DFT results

Q: What does SCAN give for orthorhombic ordered PtGe0.5Si0.5 [Pmn2_1] (lattice parameters set to Ni2GeSi values)?
A: The calculated energy band gap is 0.00 eV.

Task: estimate the r²SCAN result for rhombohedral ordered AlP0.5Sb0.5 [R3m] (-4.5% (10-10) biaxial strain, out-of-plane dimension fixed).
Answer: calculated energy band gap 0.23 eV

Task: estimate the HSE06 result for SrCa3Ge2O8 [Pm].
Answer: calculated energy band gap 4.47 eV

Q: What does LDA give for trigonal ZnHg2CdS4 [P3m1]?
A: The calculated energy band gap is 0.00 eV.

Task: estimate the HSE06 result for orthorhombic LiKTe [Pnma].
Answer: calculated energy band gap 3.34 eV

Task: estimate the r²SCAN0 result for tetragonal Ga3BAs4 [P-4m2] (lattice parameters set to Ga3BP4 values).
Answer: calculated energy band gap 1.80 eV

Q: What does LAK give for orthorhombic Pb3SiGe4 [Amm2]?
A: The calculated energy band gap is 0.00 eV.

Task: estimate the vdW-DF2 result for low-pressure Mg3BN3 (-0.8% (10-10) biaxial strain).
Answer: calculated energy band gap 1.49 eV

Task: estimate the HSE06 result for tetragonal Al2GaN2P [I-4m2].
Answer: calculated energy band gap 0.67 eV

Q: What does PBEsol+DMFT give for orthorhombic BiFe4As [Imma]?
A: The calculated energy band gap is 0.00 eV.

Task: estimate the optB88-vdW result for Nb3C2 [P4/mbm].
Answer: calculated energy band gap 0.00 eV

Task: estimate the HSE06+D3(BJ) result for SbInSe2Te [Cm].
Answer: calculated energy band gap 0.16 eV

Task: estimate the optB88-vdW result for MnAg2 [P4/nmm] (on the lattice of TiAg2).
Answer: calculated energy band gap 0.00 eV

Q: What does HSE06 give for tetragonal CoFe7N2 [I4/mmm]?
A: The calculated energy band gap is 0.00 eV.

Task: estimate the PBEsol result for tetragonal HfCuP2 [P4/nmm].
Answer: calculated energy band gap 0.00 eV

Task: estimate the optB86b-vdW result for rhombohedral GeBi2Se4 [R-3m] (at 1 GPa).
Answer: calculated energy band gap 0.24 eV

Q: What does r²SCAN+SOC give for tetragonal Al2ZnW [I4/mmm]?
A: The calculated energy band gap is 0.00 eV.

Task: estimate the HISS result for tetragonal NbZrAs [I4/mmm] (+0.8% (001) biaxial strain).
Answer: calculated energy band gap 0.00 eV

Q: What does DD-r²SCANH give for Hf2TiSiO8 [I-4m2] (at 6 GPa)?
A: The calculated energy band gap is 6.65 eV.

Task: estimate the LDA result for cubic In2Mg6N [Fm-3m].
Answer: calculated energy band gap 0.00 eV

Task: estimate the HSE06 result for tetragonal LaNa2Ba [P4/mmm] (lattice parameters set to BaCa2La values).
Answer: calculated energy band gap 0.00 eV

Task: estimate the PBEsol result for cubic ordered GaP0.25As0.75 [P-43m].
Answer: calculated energy band gap 0.74 eV
Experiment gives GaP0.25As0.75 (alloy, F-43m) a band gap of 1.72 eV (film, photoluminescence).

Q: What does HSE06+D3(BJ) give for rhombohedral Ta2CTe2 [R-3m] (lattice parameters set to Ta2CSe2 values)?
A: The calculated energy band gap is 0.00 eV.

Task: estimate the PBEsol result for cubic AlPt2Ti [Fm-3m].
Answer: calculated energy band gap 0.00 eV